ordered Ge0.75Si0.25O2 in No. 10, +0.8% uniaxial strain along [001]
functional: HSE06@PBE
calculated band gap: 3.66 eV

WSTe in No. 160, +1% biaxial strain in the (0001) plane, other dimensions held
functional: PBE+D3(BJ)
mean distance to the nearest neighbour: 2.530 Å
shortest distance from S to its first shell of neighbours: 2.434 Å
longest distance from S to its first shell of neighbours: 2.434 Å

CuV2O6 in P-1, -1.5% biaxial strain in the (010) plane
functional: DFT (PBEsol)
net moment: 0.11 μB/atom

ordered InTe0.5Se0.5, ultrathin sheet, +1.5% biaxial strain in its plane
functional: PW91
calculated smallest direct gap: 1.169 eV

CdZnSe2 in P3m1, on the lattice of CdZnS2
functional: HSE06@PBE
calculated smallest direct gap: 1.914 eV
measured: unstrained CdZnSe2 (alloy, F-43m): band gap 2.1 eV (experimental value quoted from Adachi's 2009 compilation)

YSiGeNbSe8 in No. 119
functional: DFT (LDA)
density: 5.149 g/cm³
mean distance to the nearest neighbour: 2.382 Å
lattice constant a: 8.659 Å
lattice constant c: 7.865 Å
mean distance from the Se site to its first shell of neighbours: 2.311 Å

ordered WSe1.5Te0.5, ultrathin sheet
functional: hybrid DFT (HSE06)
remark: doubtful
ionization energy: 5.12 eV

In4As3N in No. 215
functional: DFT (LDA)
remark: doubtful: differences from other cells or methods may come from unequal k-meshes, smearings or other settings
shear modulus (Hill average): 26.47 GPa
Young's modulus (Hill average): 70.73 GPa
elastic constant C11: 97.43 GPa
elastic constant C12: 59.23 GPa
elastic constant C44: 32.93 GPa
Poisson's ratio (Hill average): 0.336

FeCoPtNi in Pmmm
functional: PET-OMat-S (machine-learned potential)
energy of formation: -0.15 eV/atom

CrMo3O12 in No. 6, -1% uniaxial strain along [010]
functional: rVV10
hole mass (harmonic mean over directions): 1.813 m_e
energy relative to the unstrained cell: 0.706 meV/atom
uniaxial stress, positive in tension: -1.763 GPa

CdPbTe2 in No. 160
functional: LAK
hole mass (harmonic mean over directions): 0.537 m_e

BSb, ultrathin sheet
functional: RPBE
calculated smallest direct gap: 0.356 eV

La4MnFe3O12 in No. 2
functional: PBE+U
lattice constant a: 5.577 Å
lattice constant b: 5.709 Å
lattice constant c: 7.871 Å

NbCrCN in P3m1
functional: MACE-MPA-0 (machine-learned potential)
volume: 9.7 Å³/atom

Ba2Ta2O7 in No. 74, +2.25% biaxial strain in the (010) plane, other dimensions held
functional: HSE06@PBE
calculated smallest direct gap: 5.079 eV

ordered SnS0.5Se1.5 in No. 156, -1.5% biaxial strain in the (0001) plane
functional: mBJ
remark: doubtful
hole mass (harmonic mean over directions): 0.616 m_e

CoWP in No. 62, +3% uniaxial strain along [010], other dimensions held
functional: DFT (PBEsol)
mean distance to the nearest neighbour: 2.236 Å
shortest distance from Co to its first shell of neighbours: 2.171 Å
longest distance from Co to its first shell of neighbours: 2.357 Å

Si3Ge3N8 in Pm, -2.25% biaxial strain in the (001) plane
functional: DFT (PBEsol)
longest distance from N to its first shell of neighbours: 1.845 Å
strain normal to the (001) plane: 1.731 %

zinc-blende ZnSe in F-43m
functional: vdW-DF-C09
volume: 22.5 Å³/atom
measured: volume 22.76 Å³/atom (diffraction)

WSeO6 in No. 129, on the lattice of WMoO6
functional: DFT (PBEsol)
calculated band gap: 0.00 eV

Pb3HgSnS5 in I4mm
functional: DFT (PBEsol)
volume: 24.4 Å³/atom

Y2ZrO5 in C2/c, +1.5% biaxial strain in the (001) plane
functional: DFT (PBEsol)
calculated smallest direct gap: 4.349 eV

LuRu3Si2 in No. 191
functional: PET-MAD-S 1.6 (machine-learned potential)
energy of formation: -0.66 eV/atom

GaN in No. 194, at 1.5 GPa
functional: HSEsol
calculated smallest direct gap: 2.669 eV
measured: GaN (wurtzite, P63mc) at ambient pressure: band gap 3.5 eV